Computed values

Compound  Symmetry  System  experiment  Theory  Remark  Result
orthorhombic Ga₃AlAs₃P  #38  -  -  DFT-PBEsol  -  electron effective mass 0.07 m_e
SnAsBr  P3m1  -  -  DFT (LDA)  doubtful: the gap is so narrow that the bands may be inverted  hole mass (harmonic mean over directions) 0.236 m_e
2H-Si₀.₅Ge₀.₅  -  (0001) in-plane biaxial strain of +1.2%  -  DFT-HSE06  -  theoretical smallest direct gap 0.883 eV
monoclinic SnReSe₄  #10  -  -  r2SCAN+rVV10  doubtful: the run may have ended in a false, metastable or unconverged electronic or spin state  density of states within about 0.2 eV of the Fermi level 0.413 states/eV per atom; spin polarisation near the Fermi level 18.68 %; largest spin moment on one atom 1.463 μB
orthorhombic Y₂CoZn₄Pb₄  #25  (010) in-plane biaxial strain of -1%  -  PET-OMat-S (machine-learned potential)  -  volume 22 Å³/atom
orthorhombic CuO  #64  -  -  rev-vdW-DF2  -  theoretical band gap 0.0 eV
orthorhombic HfGeO₄  #47  -  -  rSCAN  -  electron effective mass 0.27 m_e
tetragonal InFeSe₂  #140  -  -  MACE-MPA-0 (machine-learned potential)  -  lowest optical phonon at the zone centre (negative if imaginary) -67.73 cm⁻¹
trigonal WSiC₂  #156  -  -  PET-OMat-S (machine-learned potential)  -  shear modulus (Hill average) 74.56 GPa; Young's modulus (Hill average) 200.8 GPa; elastic constant C11 333.9 GPa; elastic constant C12 139.8 GPa; elastic constant C13 143.4 GPa; elastic constant C33 467.4 GPa
monoclinic ScBiO₃  #9  (100) in-plane biaxial strain of -3.6%  unstrained ScBiO3 (C2): volume 13.73 Å³/atom (diffraction)  DFT-r2SCAN  -  volume 13 Å³/atom
orthorhombic PdNiSi₂  #26  -  -  PET-OMat-S (machine-learned potential)  -  volume 14 Å³/atom
VHfSi2  Pmmm  -  -  PET-MAD-S 1.6 (machine-learned potential)  -  formation energy -0.3 eV/atom
trigonal ordered InP₀.₅Sb₀.₅  #156  +0.5% uniaxial strain parallel to [0001]  -  DFT-PBE  -  lattice constant a 4.436 Å; lattice constant c 7.365 Å; density 5.060 g/cm³; mean distance to the nearest neighbour 2.665 Å; shortest distance from Sb to its first shell of neighbours 2.797 Å; longest distance from Sb to its first shell of neighbours 2.880 Å
trigonal Pb₃S₂Se  #164  (0001) in-plane biaxial strain of -0.8%  -  DFT (LDA)  -  strain normal to the (0001) plane 0.932 %
orthorhombic Ag₅PS₄Cl₂  #38  (010) in-plane biaxial strain of -1.6%  unstrained Ag5PS4Cl2 (Amm2): volume 21.53 Å³/atom (diffraction)  DFT-PBE  -  volume 22 Å³/atom
orthorhombic ordered Hf₀.₅Zr₀.₅O₂  #65  -  -  DFT-PBE  -  theoretical smallest direct gap 3.817 eV
tetragonal MgLaAlO₄  #107  -  -  DFT-r2SCAN  -  hole mass (harmonic mean over directions) 1.994 m_e
trigonal Li₃LaPBi  #156  -  -  AM05  -  lowest optical phonon at the zone centre (negative if imaginary) 79.29 cm⁻¹
rhombohedral Sc₂TiBiO₆  #146  -  -  DFT-PBE  -  magnetic moment 0.1 μB/atom
monoclinic ordered Ge₀.₂₅Si₀.₇₅O₂  #12  -  -  DFT (LDA)  -  theoretical smallest direct gap 4.122 eV
trigonal K₂Sb₂ZrS₆  #147  -  -  DFT-PBEsol  doubtful  electron effective mass 0.80 m_e
Ba2ZrTiO6  P4/mmm  +3% biaxial strain in the (001) plane  -  DFT-PBEsol  doubtful  electron effective mass 0.72 m_e
Nb3MoO8  Cmmm  -2% biaxial strain in the (100) plane  -  WC  -  density of states within about 0.4 eV of the Fermi level 0.409 states/eV per atom; spin polarisation near the Fermi level -3.01 %; largest spin moment on one atom 1.379 μB
β-KBiS₂  -  -  -  SevenNet-l3i5 (machine-learned potential)  -  lowest optical phonon at the zone centre (negative if imaginary) 63.19 cm⁻¹
orthorhombic ordered Sn₀.₁₂₅Si₀.₈₇₅  #38  (001) in-plane biaxial strain of -2%  -  PBEsol0  -  theoretical smallest direct gap 1.607 eV
hexagonal CdTe  #186  -  CdTe (F-43m): volume 34.01 Å³/atom (diffraction)  SevenNet-l3i5 (machine-learned potential)  -  volume 36 Å³/atom
Sn2GeTe3  P-3m1  +2% biaxial strain in the (0001) plane, other dimensions held  -  MACE-MPA-0 (machine-learned potential)  -  energy relative to the unstrained cell 6.536 meV/atom; mean in-plane stress, positive in tension 1.647 GPa
Zn2SnSiO6  R3  -  -  optB88-vdW  -  volume 10 Å³/atom
tetragonal NiMo  #123  -  -  SevenNet-0 (machine-learned potential)  -  formation energy -0.1 eV/atom
monoclinic ordered Mg₀.₅Zn₀.₅Se  #8  uniaxial [001] strain of +2.4%, laterally clamped  -  PET-OMat-S (machine-learned potential)  -  energy relative to the unstrained cell 3.473 meV/atom; uniaxial stress, positive in tension 1.811 GPa
RbVCl3  P63/mmc  +2.25% biaxial strain in the (0001) plane, other dimensions held  unstrained RbVCl3 (P63/mmc): ordered moment 2.31 μB (for V, extrapolated to 0 K, by neutron scattering)  DFT-PBEsol  -  largest spin moment on one atom 2.494 μB
trigonal Ga₄PAsSb₂  #156  in the In₄PAsSb₂ lattice  -  DFT-PBEsol  -  mean distance to the nearest neighbour 2.647 Å; mean distance from the Ga site to its 4 nearest neighbours 2.711 Å